| crystal | symmetry | system | theory | mean atomic volume [Å3/atom] | measured |
|---|---|---|---|---|---|
| cubic Pd3Zn | Fm-3m, No. 225 | - | PET-OMat-S (machine-learned potential) | 15.1 | - |
| tetragonal Ca3CePd4 | P4/mmm, No. 123 | - | PBEsol | 21.3 | - |
| cubic Cs3SO4Cl | P-43m, No. 215 | - | HSE06 | 28.6 | - |
| monoclinic Ba2Ag2S2Se | C2/m, No. 12 | - | PBEsol | 27.2 | - |
| rhombohedral cadmium nitride | R-3c, No. 167 | - | PET-OMat-S (machine-learned potential) | 16.2 | - |
| cubic CuIn3 | Pm-3m, No. 221 | - | PBEsol | 21.2 | - |
| NiPtAl2 | P4/mmm | - | LDA | 12.8 | - |
| tetragonal LaCuSb2O7Cl | P4/mmm, No. 123 | - | SevenNet-l3i5 (machine-learned potential) | 15.1 | - |
| orthorhombic CoNiFeCu | Pmm2, No. 25 | (001)-plane biaxial strain: -1.5% | PBEsol | 10.6 | - |
| rhombohedral KCu3S2 | R-3m, No. 166 | - | r2SCAN | 18.1 | KCu3S2 (C2/m): volume = 18.23 Å³/atom (diffraction) |
| trigonal Pt4Cu3AgBi8 | P-3m1, No. 164 | - | MACE-MPA-0 (machine-learned potential) | 23.3 | - |
| rhombohedral Ta6W | R-3, No. 148 | - | EAM (force field) | 17.6 | - |
| orthorhombic CoIn2 | Fddd, No. 70 | - | PET-OMat-S (machine-learned potential) | 18.7 | volume = 18.46 Å³/atom (diffraction) |
| K2SnAs2 | Ibam | -1.6% uniaxial strain along [010] | CHGNet 0.3.0+D3(BJ) (machine-learned potential) | 31.3 | - |
| tetragonal LuGa2Al2 | I4/mmm, No. 139 | - | r²SCAN-L | 18.3 | - |
| trigonal Co9CuSn2 | P-3m1, No. 164 | - | MACE-MPA-0 (machine-learned potential) | 12.5 | - |
| monoclinic VAu4 | C2/m, No. 12 | - | PET-OMat-S (machine-learned potential) | 17.1 | - |
| ScGa3Al3N7 | Cm | -3% uniaxial strain along [010] | PBEsol | 11.2 | - |
| ScNb2O6 | P-1 | - | PBEsol | 11.7 | - |
| tetragonal Rh3Ni3Cu2Al8 | P4/mmm, No. 123 | - | BEEF-vdW | 13.1 | - |
| cubic BaPtZn3 | Pm-3m, No. 221 | - | PBEsol | 23.0 | - |
| monoclinic NiAg5In4 | C2/m, No. 12 | - | r2SCAN | 20.6 | - |
| HfTiGe2O8 | Imm2 | +0.75% biaxial strain in the (001) plane | BEEF-vdW | 10.9 | - |
| tetragonal Sr2TiPtO6 | P4/mbm, No. 127 | - | r2SCAN | 12.2 | - |